Calculated properties

Compound	Symmetry	Case	Functional	Remark	Result	expt.
PtRuW2	No. 123	-	hybrid DFT (HSE06)	-	lowest zone-center optical phonon frequency (negative if imaginary) 107.8 cm⁻¹	-
LuGe2NbO8	I-4	-	PET-MAD-S 1.6+D3(BJ) (machine-learned potential)	-	lowest zone-center optical phonon frequency (negative if imaginary) 142.2 cm⁻¹; lattice thermal conductivity at 300 K, averaged over x, y and z 6.871 W/m·K; κL (⊥ c, 300 K) 8.245 W/m·K; lattice contribution to the c-axis thermal conductivity at 300 K 4.122 W/m·K; isotropic average of the lattice thermal conductivity tensor at 300 K in the absence of isotopic disorder 6.912 W/m·K	-
Ga4CdP4Se	No. 160	uniaxial [0001] strain of +0.5%	DFT (r2SCAN)	without LO-TO splitting	ω_max(Γ) 373 cm⁻¹	-
LiAlI4	I-4	-	hybrid DFT (HSE06)	-	a-axis lattice constant 6.756 Å; cell length c 11.43 Å; ρ_calc 3.447 g cm⁻³; average distance from each atom to its closest neighbor 2.591 Å; minimum distance from I to its nearest neighbors 2.550 Å; longest I–X distance (X = first-shell neighbor) 2.796 Å	-
Al5N2PAs2	Cm	-	DFT (r2SCAN)	doubtful	electron effective mass m* 0.38 m₀	-
CsNO3	No. 59	-	DFT (PBEsol)	-	atomic volume 17.2 Å³ per atom	CsNO3 (P31): volume = 17.70 Å³/atom (diffraction)
ScAcTeO6	No. 149	uniaxial [0001] strain of -1%	DFT (PBEsol)	-	atomic volume 14.5 Å³ per atom	-
InZnCuTi	No. 47	-	hybrid DFT (HSE06)	doubtful: it relaxed to a cell whose proportions differ from the given one's by over 8%	computed Eg 0.00 eV	-
CuLaSb	No. 194	-	hybrid DFT (HSE06)	-	DOS within ~0.2 eV of EF 0.726 states/eV per atom	-
HfTiWN3	I4mm	-	DFT (r2SCAN)	doubtful	DOS within ~0.2 eV of EF 0.302 states/eV per atom	-
NiY2Si	No. 38	-	DFT (PBEsol)	without LO-TO splitting	ω_max(Γ) 305 cm⁻¹	-
ZnBe3SeTe3	No. 6	+1% (100) biaxial strain	DFT (PBEsol)	-	atomic volume 22.5 Å³ per atom	-